First-principles data

RPA gives alpha-TiPt (on the r2SCAN structure) a cohesive energy of 6.05 eV per atom.

In experiments on CdSiO3 (P21/c), the formation enthalpy is -1189 kJ/mol (monoclinic, 298 K). BEEF-vdW, with its ensemble's spread predicts that CdSiO3 in No. 14 has a formation energy of -2.15 eV per atom.

In experiments on Ni3S2 (R32), the formation enthalpy is -47.7 kcal/mol (298 K). LDA gives Ni3S2 in R32 a formation energy of -0.52 eV per atom.

BLYP gives full-Heusler Ru2VSi a lattice constant a of 6.017 Å.

Measurements on CaO (Fm-3m) find a bulk modulus of 112.5 GPa (rock salt, single crystal, 298 K, adiabatic, ultrasonic pulse). rVV10 predicts that rock-salt CaO in Fm-3m has a bulk modulus of 112 GPa.

When Pb2Nb2O3(SeO3)4 (monoclinic) is measured, the band gap is 3.15 eV. DD-r²SCANH with spin-orbit coupling gives Pb2Nb2O3(SeO3)4 in No. 15 (on the r2SCAN structure) a computed band gap of 4.71 eV.

In experiments on OsSb2 (Pnnm), a = 5.938, b = 6.696, c = 3.204 Å (298 K, diffraction, on the paper's own axes). LDA gives marcasite-type OsSb2 a lattice constant a of 5.918 Å, a lattice constant b of 6.649 Å and a lattice constant c of 3.187 Å.

r²SCAN+rVV10 gives beta-K2SO4 a bulk modulus of 39 GPa.

HSEsol predicts that CsCl-type TmCd in Pm-3m has an elastic constant C33 of 92.3 GPa, an elastic constant C44 of 57.1 GPa and an elastic constant C66 of 57.1 GPa.

Experiment gives NaCl (Fm-3m) a = 5.64 Å (298 K). r²SCAN+D3 gives rock-salt NaCl a lattice constant a of 5.555 Å.

Experimentally, CaFe4Sb12 (Im-3) has a = 9.159 Å (polycrystal, powder X-ray diffraction). vdW-DF3-opt2 gives CaFe4Sb12 in Im-3 a lattice constant a of 9.148 Å.

In experiments on CuF2 (P21/c), a = 3.294, b = 4.568, c = 5.358 Å (4.2 K, neutron powder diffraction, on the paper's own axes). r²SCAN predicts that monoclinic CuF2 in No. 14 has a lattice constant a of 3.327 Å, a lattice constant b of 4.548 Å, a lattice constant c of 5.317 Å and a cell angle β of 120.61 degrees.

Experiment gives RbCl (Fm-3m) a static permittivity of 4.92 (298 K). HSEsol predicts that B1 RbCl has a static dielectric constant of 5.1.

Measurements on CoSb3 (Im-3) find a = 9.034 Å (skutterudite, powder X-ray diffraction reference card). BEEF-vdW gives CoSb3 in No. 204 a lattice constant a of 9.185 Å.

HSE06 predicts that BaNiF4 in Cmc21 has a formation energy of -3.27 eV per atom.

Measurements on Ag (Fm-3m) find a = 4.09 Å (fcc, 300 K, derived from recommended density). r²SCAN+rVV10 gives Ag in No. 225 a lattice constant a of 4.077 Å.

As measured, CuFe2S3 (Pnma) has a volume of 18.65 Å³/atom (diffraction). optB86b-vdW gives cubanite (CuFe2S3) a volume of 17.6 Å³ per atom.

Experimentally, MnPtGa (P63/mmc) has a volume of 15.08 Å³/atom (diffraction). GGA-PBEsol predicts that Ni2In-type MnPtGa has a volume of 14.3 Å³ per atom.

In experiments on LaSb (Fm-3m), the band gap is 0 eV (NaCl type, a metal, no gap). rev-vdW-DF2 gives NaCl-type LaSb a computed band gap of 0.00 eV.

vdW-DF-cx predicts that Cu2MnIn in No. 225 has a formation energy of 0.08 eV per atom.

RPBE gives RTA (RbTiO(AsO4)) a computed least direct gap of 3.16 eV.

As measured, CuAlTe2 (I-42d) has a = 5.96 Å (chalcopyrite, 300 K). HSE06 predicts that chalcopyrite CuAlTe2 has a lattice constant a of 6.074 Å and a lattice constant c of 12.000 Å.

BEEF-vdW gives Rh2Si in Pnma a formation energy of -0.71 eV per atom.

Measurements on BiFeO3 (R3c) find a bulk modulus of 100 GPa (powder, synchrotron XRD in a diamond anvil cell at room temperature). r²SCAN+D4, Reuss's bound, as under hydrostatic pressure gives rhombohedral BiFeO3 a bulk modulus of 110 GPa.